Calculated properties

At the MACE-MPA-0 (machine-learned potential) level, manganese monoselenide (MnSe) [R-3m] ((0001)-plane biaxial strain: -2%) shows a volume of 20 Å³/atom. In the lab, unstrained MnSe (P63mc) shows a volume of 24.70 Å³/atom (diffraction). At the LDA level, Al2NP [R3m] ((0001)-plane biaxial strain: +2.4%) shows a volume of 15 Å³/atom. According to PBE, LiScTe2 [R3m] has a volume of 34 Å³/atom. At the PBE level, a sheet of ClF4Ge4N (remark: doubtful) shows an ionization potential of 5.0 eV. According to PBE+D3(BJ), AlGa3In2Sb6 [P3m1] has a volume of 31 Å³/atom. At the r²SCAN+D4 level, B2NP [P-6m2] shows a calculated band gap of 0.0 eV. According to PBE, MgO10P2Ti2 [P21/c] (+2.25% shear deformation between [010] and [100]) has a calculated band gap of 3.2 eV. When unstrained MgO10P2Ti2 (P21/c) is measured, the band gap is 3.37 eV (powder, diffuse reflectance). According to LDA, bcc elemental tantalum has a density of 17.36 g/cm³, a mean distance to the nearest neighbour of 2.822 Å, a lattice constant a of 3.259 Å and a mean distance from the Ta site to its 8 nearest neighbours of 2.822 Å. In the lab, Ta (Im-3m) shows a density of 16600 kg/m³, or 16.6 g/cm³ (at STP) and a = 3.303 Å (cubic). At the SevenNet-0 (machine-learned potential) level, Sn2CSiO8 [Cmmm] shows a volume of 12 Å³/atom. At the MACE-MPA-0 (machine-learned potential) level, BaNbPO2 [P4/mmm] shows a bulk modulus of 112 GPa. At the r2SCAN level, Cd3Pb3S2Se4 [P4mm] (biaxially strained by +1.6% in the (110) plane, cell otherwise fixed) shows an energy relative to the unstrained cell of 4.436 meV/atom and a mean in-plane stress, positive in tension of 1.795 GPa. At the r2SCAN level, In4TeSe2S [P3m1] shows a calculated band gap of 0.6 eV. According to r2SCAN, N2O3Ti3 [Cm] ((010)-plane biaxial strain: +1%) has a calculated smallest direct gap of 2.059 eV. At the HSEsol level, ZrTi2SnS8 [P2] (remark: doubtful: the step to a band edge, which was taken from another method's bands, may not hold here) shows a calculated band gap of 0.7 eV. According to PBEsol, magnesium monosulfide (MgS) [P63mc] has a density of 2.078 g/cm³, a mean distance to the nearest neighbour of 2.445 Å, a lattice constant a of 4.003 Å, a lattice constant c of 19.48 Å and a mean distance from the Mg site to its 4 nearest neighbours of 2.446 Å. Measurements on MgS (Fm-3m) find a density of 2.66 g/cm³ (calculated from X-ray cell). According to SevenNet-0 (machine-learned potential), AuGd2Sb4 [P-4m2] has an elastic constant C44 of 10.08 GPa, a Poisson's ratio (Hill average) of 0.406, a longitudinal speed of sound in a polycrystal of 3.085 km/s, a transverse speed of sound in a polycrystal of 1.229 km/s and an elastic Debye temperature of 137.9 K. According to LDA, FeMnNi6 [P4/mmm] ((100)-plane biaxial strain: +1.5%) has a magnetic moment of 1.2 μB/atom. At the RPBE level, rocksalt zirconium(III) nitride ((001)-plane biaxial strain: +3%) shows a density of states within about 0.2 eV of the Fermi level of 0.362 states/eV per atom, a mean Fermi velocity of 9.361 10⁵ m/s, an energy relative to the unstrained cell of 34.72 meV/atom and a mean in-plane stress, positive in tension of 13.74 GPa. At the LAK level, AsSn4 [I4/mmm] (remark: doubtful: it includes the strain energy of another functional's geometry) shows a formation energy of 0.4 eV/atom. At the GW (G0W0 from PBE) level, AlInN2 [P3m1] shows a calculated band gap of 1.4 eV. When Al0.5In0.5N (alloy, wurtzite, P63mc) is measured, the optical gap is 2.56 eV (film, sputtered on sapphire, degenerate n-type 10^20-10^21 cm-3, Burstein-Moss shifted). At the GFN1-xTB (tight binding) level, HfO8Ti3 [C222] (under uniaxial strain of +2.25% in the [100] direction) (remark: doubtful) shows a hole mass (harmonic mean over directions) of 1.418 m_e. According to PBE0@PBE, As3N5 [Imm2] ((100)-plane biaxial strain: +2.4%) has a calculated band gap of 3.0 eV. According to PBEsol, diplatinum silicide (Pt2Si) [P-62m] ((0001)-plane biaxial strain: -4.5%) has a volume of 14 Å³/atom. As measured, unstrained Pt2Si (I4/mmm) has a volume of 15.49 Å³/atom (diffraction). According to PBEsol, GeO3Ti [R-3] has a static dielectric constant of 28.